First-principles data

Calculations on C15 SrPt2 with PBE yield an electronic DOS in a window of about ±0.4 eV centered on the Fermi energy of 0.572 states/eV per atom.
With HSE06, we obtain for K2PbPBr in Cmmm (remark: doubtful: the step to a band edge, which was taken from another method's bands, may not hold here) a calculated bandgap energy of 0.00 eV.
With MACE-MPA-0 (machine-learned potential), we obtain for Na2TaAsO6 in R-3 a volume per atom of 11.1 Å³/atom.
Calculations on CuPt-ordered InGaSb2 with PBE yield an a-axis length of 4.545 angstrom, a c-axis lattice parameter of 22.31 angstrom, a density of 5.342 g/cm^3, a mean distance to the closest neighbouring atom of 2.740 angstrom and a shortest nearest-neighbor distance of 2.692 angstrom.
Calculations on In2TeSe in C2/m with LDA (remark: doubtful: it includes the strain energy of another functional's geometry) yield a ΔHf of -0.35 eV per atom.
Calculations on Zn_Mn in Sc2MnSe4 in I41/amd (1/4 substitution) with PBE yield an a-axis length of 7.872 angstrom, a c-axis lattice parameter of 11.12 angstrom, an average nearest-neighbor distance at the 4-coordinate dopant site of 2.501 angstrom and a change in cell volume per atom of -0.472 %.
Calculations on the (11-20) face of CdSnPSb in R3m (thickness t = 4.4 Å) with PET-OMat-S+D3(BJ) (machine-learned potential) yield a surface energy per unit area of 0.55 J/m^2.
Experiment gives TiTe2 (1T-CdI2 type, P-3m1) a work function of 5.5 eV ((001) face, very-low-energy electron diffraction). With PBE+D3(BJ), we obtain for a 2D slab of 1T-TiTe2 in P-3m1 (1-layer) a work function Φ of 4.77 eV.